At the r2SCAN level, Hg$_{2}$MgTe$_{6}$Zn$_{3}$ [C2, no. 5] shows a mean atomic volume of 31.6 A^3/atom.

According to MACE-MPA-0 (machine-learned potential), Au$_{3}$Fe$_{2}$Ir$_{2}$Pt [Pmmm, no. 47] has a mean atomic volume of 15.4 A^3/atom.

According to r2SCAN, ordered Ti$_{2}$Zn$_{0.5}$Cd$_{0.5}$ [Pmmn, no. 59] has a mean atomic volume of 17.1 A^3/atom.

At the PET-OMat-S+D3(BJ) (machine-learned potential) level, Au$_{3}$C$_{6}$LiNa$_{2}$ [R32, no. 155] shows a mean atomic volume of 18.9 A^3/atom.

At the PBEsol level, Ge$_{2}$Se$_{8}$SiSn [P$\bar{4}$, no. 81] shows a mean atomic volume of 27.5 A^3/atom.

At the PET-OMat-S+D3(BJ) (machine-learned potential) level, C$_{5}$H$_{3}$I$_{2}$N [Fmm2, no. 42] (uniaxially strained by +1.5% along [100]) shows a mean atomic volume of 16.0 A^3/atom. As measured, unstrained C5H3I2N (Fmm2) has a volume of 16.30 Å³/atom (148 K, diffraction).

At the PBEsol level, CeInRh [P$\bar{6}$2m, no. 189] (biaxial ε$_{∥}$ = -1.5%, (0001) plane) shows a mean atomic volume of 21.0 A^3/atom.

According to rev-vdW-DF2, Pd$_{3}$SSe$_{4}$Te [P3m1, no. 156] has a mean atomic volume of 20.2 A^3/atom.